Simulation summary

Within HSE, BaK₃NaSb₂ in R3m is found to have a calculated E_gap of 1.37 eV. Within r²SCAN, CdBeF4 in I41/a is found to have a calculated E_gap of 5.51 eV. As measured, O5Pb2W (C2/c) has a band gap of 3.4 eV (powder, UV/Vis reflectance edge). O₅Pb₂W in C2/c was studied in HSE, where its calculated E_gap equals 2.97 eV. NiP₄Si₃ in P-43m was studied in r2SCAN+rVV10, where its calculated E_gap equals 0.63 eV. In the lab, As2LaRu2 (I4/mmm) shows a band gap of 0 eV (a metal, no gap). Within r²SCAN, As₂LaRu₂ in I4/mmm is found to have a calculated E_gap of 0.00 eV. Within HSE, KNaO₆Ta₂ in R3m is found to have a calculated E_gap of 3.75 eV. Cd₃Sb₄Sr₃ in I-43d was studied in DD-RSH-CAM with spin-orbit coupling, where its calculated E_gap equals 0.78 eV. Within r2SCAN+rVV10, Be₄NaP₃ in R-3m is found to have a calculated E_gap of 0.99 eV.